| Crystal | Space group | Case | Functional | Remark | Calculated band gap E_g [eV] | experimental value |
|---|---|---|---|---|---|---|
| Ge5Si3 | Pmm2 | -1.5% uniaxial strain along [100] | DFT (PBEsol) | - | 0.31 | - |
| Cd2HgTe3 | I-4m2, #119 | -1.6% biaxial strain in the (001) plane | DFT (PBEsol) | doubtful: the gap is so narrow that the bands may be crossed or inverted | 0.10 | - |
| zinc-blende ZnS | - | - | GW (G0W0 from PBE) | - | 3.37 | band gap = 3.6 eV (sphalerite, at Γ) |
| Ba2ZrTiO6 | P4mm, #99 | +1.5% biaxial strain in the (001) plane | B3LYP | - | 4.24 | unstrained Ba2ZrTiO6 (alloy, Pm-3m): band gap = 3.3 eV (diffuse reflectance) |
| Ba2TiSnO6 | P4/mmm, #123 | - | DFT (PBE) | - | 1.93 | - |
| Ge3Hf3N8 | P-6 | - | DFT (PBEsol) | - | 1.54 | - |
| Ag2I3 | R-3c | - | RPBE+D3 | - | 0.00 | - |
| Al6PAs3Sb2 | P3m1, #156 | - | optB88-vdW | - | 0.41 | - |
| Ge2SSe | Pmn21 | - | LDA (VWN) | - | 0.73 | Ge2SSe (alloy, Pnma): band gap = 1.38 eV (polarised absorption and photoreflectance) |
| SnSi4C5 | R3m | - | HSE06 hybrid DFT | - | 1.60 | - |
| rock-salt scandium nitride | - | - | HSE06 hybrid DFT | - | 0.93 | band gap = 0.9 eV |
| SnGeO4 | Cmmm, #65 | -0.75% uniaxial strain along [010] | DFT (PBE) | - | 0.66 | - |